[HSE06] B1 yttrium(III) nitride: unit-cell edge length a = 4.882 Å; vs lab value: a = 4.894 Å (powder)
[r2SCAN+D3] full-Heusler GaMn₂V: unit-cell edge length a = 6.009 Å; vs lab value: a = 5.905 Å (polycrystal, X-ray diffraction)
[PBEsol] rhombohedral dibismuth tritelluride [R3̄m] (remark: without LO-TO splitting): highest-frequency Γ mode without LO–TO splitting = 139 cm^-1; vs lab value: highest zone-centre phonon 137.6 cm⁻¹ (4 K, Raman scattering)
[HSE06+D3] α′-NaO₅V₂: unit-cell edge length a = 3.574 Å, b lattice parameter = 11.137 Å, lattice constant c = 4.667 Å; vs lab value: a = 3.611 Å (X-ray diffraction, on the paper's own axes)
[vdW-DF2] m-lithium zirconium oxide: volume per atom = 10.8 Å^3/atom
[r2SCAN+D3] NaCl-type sodium bromide: ε_inf = 2.75; vs lab value: electronic permittivity 2.6
[RPBE] monazite europium orthophosphate: volume per atom = 13.0 Å^3/atom; vs lab value: volume 11.57 Å³/atom (diffraction)
[MACE-MPA-0 (a learned potential that was trained on PBE), at its own relaxed structure and not DFT's] NaCl-type stannous telluride: ΔHf = -0.31 eV atom⁻¹; vs lab value: formation enthalpy -61.2 kJ/mol (NaCl structure (B1), 298 K)